| Compound | Symmetry | Case | Theory | Remark | Result | observed |
|---|---|---|---|---|---|---|
| (010) Ru2CoNi3Al6 surface | Cmmm, No. 65 | 6.2 Å film | r2SCAN+rVV10 | - | electronic density of states near the Fermi level (within about 0.2 eV) 0.502 states/eV per atom | - |
| HfWN2 | P-6m2, No. 187 | - | SevenNet-l3i5 (machine-learned potential) | doubtful: it relaxed to a cell whose proportions differ from the given one's by over 8% | formation energy -0.86 eV atom⁻¹ | - |
| Sc4In3N7 | C2/m, No. 12 | - | RPBE | - | calculated widest band gap in the vicinity of the Fermi level 1.434 eV; calculated gap between the highest occupied and lowest unoccupied levels 1.434 eV | - |
| Au2CuSn3 | P-3m1 | (10-10) surface, 11.1 Å film | PET-OMAD-S (machine-learned potential) | - | surface energy per unit area 0.72 J m-2 | - |
| BeCd5 | R32, No. 155 | - | PBEsol | - | electronic density of states near the Fermi level (within about 0.4 eV) 0.286 states/eV per atom; unscreened plasma energy averaged over polarisation directions 6.897 eV; Drude plasma frequency for light polarized in the basal plane 7.053 eV; Drude ħω_p (c-axis component) 6.574 eV; product of resistivity and electron mean free path, averaged over directions 12.00 10⁻¹⁶ Ω m²; bulk resistivity × MFP, basal plane 11.57 10⁻¹⁶ Ω m² | - |
| CoAl7 | P2/m, No. 10 | - | PBEsol | without LO-TO splitting | highest optical phonon frequency at Γ 409 cm⁻¹ | - |
| Rb2PtI6 | Fm-3m | (111) surface, 12.9 Å film | PBEsol | - | E_vac − E_VBM 5.40 eV | - |
| LiPt2 | Fd-3m, No. 227 | - | LDA | doubtful | electronic density of states near the Fermi level (within about 0.4 eV) 0.405 states/eV per atom | - |
| SnGe2O6 | C2, No. 5 | - | PBEsol | - | theoretical density 4.524 g/cc; average nearest-neighbour interatomic distance 1.775 Å; length of lattice vector a 9.105 Å; b lattice parameter 4.941 Å; unit cell dimension c 5.873 Å; conventional unit cell angle β 90.15 degrees | - |
| WC-type TaC | P-6m2, No. 187 | - | PBEsol | - | V/N 11.3 Å³ per atom | TaC (Fm-3m): volume 11.04 Å³/atom (diffraction) |
| ordered MgGe0.5Si0.5N2 | Pc, No. 7 | point defect C_{N} (site 2 of 4), 1 in 16 | revTPSS | - | calculated widest band gap in the vicinity of the Fermi level 2.146 eV; calculated gap between the highest occupied and lowest unoccupied levels 0.716 eV | - |
| SrZnNF | P4/nmm, No. 129 | - | HSE06@PBE | - | calculated minimum direct band gap 2.549 eV | - |